At the PBE level, SnGeSi (Imm2) (+3% uniaxial strain along [100]) shows a calculated band gap of 0.00 eV.
According to PBEsol, Si3CO8 (C2) (-0.75% biaxial strain in the (001) plane) has a calculated band gap of 5.87 eV.
When MgGeN2 (Pna21) is measured, the band gap is 4.28 eV (film, optical transmittance). At the PBE level, MgGeN2 (R3m) (remark: doubtful: the gap is so narrow that the bands may be crossed or inverted) shows a calculated band gap of 0.06 eV.
At the r²SCAN level, trigonal ordered Cd₀.₅Hg₀.₅SnS₂ (P3m1) shows a calculated band gap of 0.00 eV.